Computed values

Task: estimate the HSE06@PBE result for BPS4 [I222].
Answer: theoretical band gap 3.1 eV
Measurements on BPS4 (alloy, Ibam) find a band gap of 3.3 eV (UV-vis-NIR spectroscopy).

Task: estimate the PBEsol result for W6PtCu [Pm-3].
Answer: density of states within about 0.2 eV of the Fermi level 0.877 states/eV per atom

Task: estimate the PBEsol result for PbSiGe2 [R3m] (-1% axial strain in the [1-100] direction).
Answer: volume 26 Å³ per atom

Task: estimate the LDA result for CdSnMgO3 [P4mm] (pressure: 6 GPa).
Answer: theoretical band gap 1.1 eV

Q: What does PET-OMat-S (machine-learned potential) give for IrCu [P4/mmm]?
A: The elastic constant C44 is 93.12 GPa, the Poisson's ratio (Hill average) is 0.362, the longitudinal speed of sound in a polycrystal is 4.380 km/s, the transverse speed of sound in a polycrystal is 2.036 km/s and the elastic Debye temperature is 287.7 K.

Task: estimate the PBE+D3(BJ) result for W2S3Se [P-3m1] (+1.2% biaxial strain in the (0001) plane).
Answer: energy relative to the unstrained cell 4.486 meV/atom and mean in-plane stress, positive in tension 3.256 GPa

Task: estimate the PBE+D3(BJ) result for CuSbF2Br2 [Pmn21].
Answer: volume 20 Å³ per atom

Q: What does HSE06@PBE give for ordered MgSe0.25Te0.75 [P3m1] (+1.5% (0001) biaxial strain, out-of-plane dimension fixed)?
A: The theoretical smallest direct gap is 2.650 eV.

Q: What does LDA give for CaF2-type nickel disilicide (remark: without LO-TO splitting)?
A: The highest zone-center phonon is 334 cm⁻¹.

Task: estimate the SevenNet-0 (machine-learned potential) result for WC-type niobium nitride [P-6m2] (+1.5% isotropic strain within the (0001) plane).
Answer: lowest optical phonon at the zone centre (negative if imaginary) 475.3 cm⁻¹

Task: estimate the RPBE result for CsBa2PI2 [P-6m2] (fixed CsBa2PBr2 cell).
Answer: electron effective mass 0.46 electron masses

Task: estimate the HSE06 result for ScLuO3 [P3m1].
Answer: theoretical band gap 5.5 eV

Q: What does RPBE give for Pb3HfTi2O9 [Cmmm] (pressure: 12 GPa)?
A: The theoretical smallest direct gap is 2.131 eV.

Task: estimate the PBE+D3 result for a 2D sheet of ordered GaSe0.5S0.5.
Answer: theoretical smallest direct gap 2.221 eV

Q: What does PBEsol give for PtNi5 [Cmmm] (magnetic moments reversed on every other (100) plane) (remark: doubtful: the run may have ended in a false, metastable or unconverged electronic or spin state)?
A: The magnetic moment is 0.0 μB per atom.

Q: What does PET-MAD-S 1.6+D3(BJ) (machine-learned potential) give for In2AlP2As [Cm]?
A: The elastic Debye temperature is 315.8 K.

Q: What does PBE give for ordered Mg0.25Zn0.75Te [P3m1] (fixed CdZn3Te4 cell)?
A: The hole mass (harmonic mean over directions) is 0.240 m_e.

Task: estimate the vdW-DF2 result for a 2D sheet of ZrSnSe4.
Answer: theoretical band gap 0.0 eV

Task: estimate the LDA result for CePdSn [F-43m].
Answer: shear modulus (Hill average) 35.77 GPa, Young's modulus (Hill average) 95.93 GPa, elastic constant C11 167.8 GPa, elastic constant C12 67.11 GPa and elastic constant C44 28.38 GPa

Task: estimate the SevenNet-0 (machine-learned potential) result for RuTaNbO6 [C2/m].
Answer: lowest optical phonon at the zone centre (negative if imaginary) 11.81 cm⁻¹

Task: estimate the SevenNet-0 (machine-learned potential) result for ordered Ga0.5Al1.5O3 [R3].
Answer: volume 9 Å³ per atom

Task: estimate the PBEsol result for rock-salt lutetium monoselenide [Fm-3m].
Answer: formation energy -1.6 eV per atom

Task: estimate the PBEsol result for CoFeNi2 [Pmmm] (remark: not the ground state).
Answer: density of states within about 0.4 eV of the Fermi level 1.643 states/eV per atom and largest spin moment on one atom 2.341 μB

Q: What does r2SCAN give for silica [I4/mmm] (remark: doubtful)?
A: The hole mass (harmonic mean over directions) is 1.733 m_e.